[r²SCAN] rhombohedral Rb2ZnSiH6 [R-3m]: E_form = -0.21 eV per atom
[r²SCAN] monoclinic KHf3Ti6Sn2Bi3 [C2/m]: volume per atom = 23.1 Å³/atom
[GGA-PBEsol] orthorhombic Nd2NiIn intermetallic [Cmcm]: volume per atom = 24.6 Å³/atom
[GGA-PBEsol] orthorhombic Os2GeSi2 [Pbcn]: theoretical density = 11.81 g/cm^3, E_hull (compound itself excluded from the hull) = 30 meV per atom
[HSE] triclinic calcium magnesium cadmium oxide (Ca3MgCdO5) [P1]: calculated VBM–CBM gap = 4.29 eV
[r²SCAN] orthorhombic hafnium iron silicide (HfFeSi2) [Pbam], (100) surface plane: γ_surf = 2.05 J/m2
[r²SCAN] tetragonal nickel platinum telluride (Ni7Pt4Te) [I4/mmm] (remark: the magnetic order is undecided): net magnetic moment μ = 0.55 μB per atom
[r²SCAN, against HSE06's band edges] benitoite-type BaSi4O9, H_i defect: position of the defect's donor level below E_CBM = 2.10 eV, deepest defect energy level (above the VBM or below the CBM, whichever is closer) = 2.10 eV, acceptor CTL w.r.t. VBM = 4.09 eV, formation energy of interstitial H⁺ with the Fermi level at the valence band maximum (H2 gas reference) = -1.57 eV
[r²SCAN] tetragonal MnFe3Al4 intermetallic [I4/mmm], neutral V_Fe defect, Fe-rich chemical potentials: energy of formation = 0.44 eV
[r²SCAN] Au2SiO3 [C2/c]: volume per atom = 15.9 Å³/atom
[r²SCAN+rVV10] triclinic Cs3Ga2BTe2S4 [P-1]: K0 = 16 GPa
[r²SCAN] Hf2BN [P-6m2]: theoretical density = 12.80 g/cm^3, E_hull (compound itself excluded from the hull) = 41 meV per atom, cohesive energy = 7.29 eV per atom, density of states at the Fermi level = 0.32 per eV per atom
[r²SCAN] CeCoSn2 [P21/m]: volume per atom = 23.3 Å³/atom
[r²SCAN] monoclinic cesium cerium oxide (CsCe24O48) [C2/m] (remark: the magnetic order is undecided): maximum on-site magnetic moment = 0.12 μ_B, saturation magnetization = 0.01 T, magnitude of the spin polarisation of the Fermi-level density of states = 80 %
[HSE] hexagonal potassium rhenium nitride (KReN2) [P63/mmc]: calculated direct band gap = 2.31 eV, bandgap calculated with spin–orbit coupling (SOC) = 0.27 eV
[r²SCAN] tetragonal Li29Mg6Ni4 intermetallic [I4/mmm]: K0 = 19 GPa
[r²SCAN] orthorhombic hafnium ruthenium silicide (Hf3RuSi3) [Cmcm]: net magnetic moment μ = 0.00 μB per atom
[r²SCAN] monoclinic Ca3Ni2GeSi3O15 [C2/c]: calculated VBM–CBM gap = 0.27 eV
[r²SCAN] tetragonal lanthanum indium oxide (La7In3O2) [I4/mmm], (001) surface plane (remark: on (001), next to In and La): energy barrier for N2 dissociation from the molecularly adsorbed state (r²SCAN) = 0.49 eV, r²SCAN co-adsorption energy of adjacent N2 fragments = -1.68 eV
[HSE] orthorhombic CrSn2O4(PO4)2 [Pbcn]: calculated direct band gap = 3.56 eV, bandgap calculated with spin–orbit coupling (SOC) = 3.56 eV
[r²SCAN+U] monoclinic Tl4PbCdV6O24 [C2/m]: K0 = 71 GPa
[a hybrid's calculation of manganese's light (HSE06 ΔSCF on r²SCAN+U's structure, scaled to measurement)] orthorhombic potassium magnesium zirconium fluoride (KMgZrF7) [Cmcm]: emission energy Eem of Mn²⁺ = 2.24 eV
[r²SCAN] monoclinic LiAg2Mg4In2AlS10 [C2]: volume per atom = 22.8 Å³/atom
[r²SCAN] cubic scandium palladium antimonide (ScPd2Sb) [Fm-3m], (111) surface plane: γ_surf = 1.07 J/m2